Simulation summary

Formula, Space group, Functional, Average volume per atom [Å3/atom], measured
PtCa₂N₂, C2/m, r²SCAN+rVV10, 15, -
FeV₂₀Si₄C₇, Cmm2, r2SCAN meta-GGA, 11, -
Hf₁₅BiN₈, Imm2, r2SCAN meta-GGA, 16, -
In₂MgTe₄, I4̄, r2SCAN meta-GGA, 36, -
ZnNi₂Sr, Pmma, r2SCAN meta-GGA, 18, -
Cr₃TeI₇, P3m1, r²SCAN+rVV10, 32, -
SrZrO3, P63/mmc, r2SCAN meta-GGA, 15, SrZrO3 (Pnma): volume 13.79 Å³/atom (diffraction)
Ti₄N, Cmmm, r2SCAN meta-GGA, 15, -
ReTa, Pm3̄m, r2SCAN meta-GGA, 16, -
ZnCdMg₂Se₄, I4̄2m, r2SCAN meta-GGA, 26, -
Zn₅Au₃Sr₂, Ibam, r2SCAN meta-GGA, 21, -
Sn₄Ca₃SrO₁₂, Pm, r²SCAN+rVV10, 13, -
TiCuO₃, P1̄, r²SCAN+U, 11, -
Ag2CdZn3Ga2S8, P1, r²SCANh, 21, -
Hg8Cd7WTe8S8, P1, r²SCAN+rVV10, 30, -
Zn₄CdSe₄S, Imm2, r²SCAN+rVV10, 23, -
NbAl₃₁O₄₈, R3, r2SCAN meta-GGA, 9, -
Ru4Rh3, P-3m1, r2SCAN meta-GGA, 14, -
Ga2AlAsSe3, Cm, r²SCAN+rVV10, 24, -
Mg4Al6O13, I-43m, r2SCAN meta-GGA, 12, -
Ta5Sn4, I4/m, r2SCAN meta-GGA, 21, -
Cu₄YCaSi₄, P4/mmm, GGA-PBEsol, 15, -
Al₆Tc, Cmcm, r2SCAN meta-GGA, 16, -
ZnCaO₂, Pnma, r²SCANh, 12, -
W₈Cu₄Y₃SbO₃₂, C2, HSE06 hybrid DFT, 12, -
W2Mo, I4/mmm, r2SCAN meta-GGA, 16, -
Sr3Ga2O6, R3c, r²SCAN+U, 16, -
Rb24SrCd7I40, I-4m2, HSEsol, 44, -
BiSbTeSe₂, R3m, r²SCAN+rVV10, 30, -
AlTbGe₂O₇, P2₁/c, r²SCAN+rVV10, 12, -
Au₃Pt₂Y, Imm2, r2SCAN meta-GGA, 19, -
In4Se3S2, C2/m, r²SCAN+rVV10, 24, -